Shear modulus, by material and method

ThO2 (Fm-3m): calculated: PBE0 98 GPa; DFT-PBEsol 95.3 GPa; optB86b-vdW 91.8 GPa | measured: 94.2 GPa (thorianite, fluorite type); 97.2 GPa (single crystal, 298 K); 96.9 GPa (fluorite, 298 K, extrapolated to zero porosity); 100.6 GPa (polycrystal, 298 K, resonance)
perovskite KMgF3 (Pm-3m): calculated: DFT (LDA) 54.81 GPa; DFT-r2SCAN 51.5 GPa; PBE0 47.6 GPa | measured: 48.86 GPa (cubic perovskite, 298 K, Hill average of single-crystal elastic constants, ultrasonic pulse); 48.9 GPa (298 K, ultrasonic pulse superposition)
hcp Er: calculated: DFT-PBE 29.8 GPa; DFT (LDA) 29.3 GPa; DFT-r2SCAN 31.9 GPa | measured: 29.6 GPa (hcp); 28.3 GPa (CRC handbook value)
cubic NaClO3: calculated: DFT-HSE06 14 GPa; DFT (LDA) 18 GPa; HSEsol 15.3 GPa | measured: 13.8 GPa (cubic, 298 K, Hill average of single-crystal constants, ultrasonic pulse)
antifluorite Mg2Ge: calculated: DFT (LDA) 46.83 GPa; DFT-PBE 42.2 GPa; DFT-PBEsol 43.36 GPa | measured: 46.8 GPa (Voigt average from measured stiffnesses); 46.9 GPa (single crystal, isotropic average of measured single-crystal elastic constants)
body-centered cubic Nb: calculated: DFT-PBEsol 30.44 GPa; DFT-r2SCAN 24 GPa; DFT (LDA) 23.2 GPa | measured: 37.5 GPa (bcc, polycrystal, 298 K)
Gd3Ga5O12 (Ia-3d): calculated: DFT-r2SCAN 86.61 GPa; PBE0 88 GPa; DFT-HSE06 87.8 GPa | measured: 88.41 GPa (garnet, single crystal, 293 K, Hill average of single-crystal constants, adiabatic, ultrasonic pulse); 88.3 GPa (garnet, 298 K, Hill average of single-crystal stiffnesses); 88.25 GPa (garnet, single crystal, 298 K, Hill average of single-crystal constants, adiabatic, ultrasonic pulse); 88 GPa (garnet, single crystal, average from measured elastic constants, Brillouin scattering)
B2 NiAl: calculated: PBE0 89.5 GPa; DFT (LDA) 83.09 GPa; DFT-HSE06 82.5 GPa | measured: 71.5 GPa (B2, 298 K); 70 GPa (single crystal, aggregate average of measured single-crystal constants)
K2SO4 (Pnma): calculated: DFT-r2SCAN 18.6 GPa; DFT-PBEsol 15 GPa; DFT-PBE 12.6 GPa | measured: 17.4 GPa
CaFe2O4-type SrY2O4: calculated: r2SCAN+rVV10 70 GPa; DFT-r2SCAN 68 GPa | measured: 64 GPa (polycrystal, 99% dense, ultrasonic pulse-echo)
NaBrO3 (P213): calculated: PBE0 17 GPa; DFT (LDA) 22.9 GPa; DFT-PBE 15 GPa | measured: 16.69 GPa (cubic, single crystal, 300 K, Hill average of single-crystal constants, adiabatic, ultrasonic pulse); 16.68 GPa (cubic, single crystal, 298 K, Hill average of single-crystal constants, adiabatic, ultrasonic pulse)
211 MAX phase Nb2AlC: calculated: DFT (LDA) 125 GPa; DFT-PBE 115 GPa; DFT-HSE06 124 GPa | measured: 117 GPa (polycrystal, ultrasonic speeds of sound)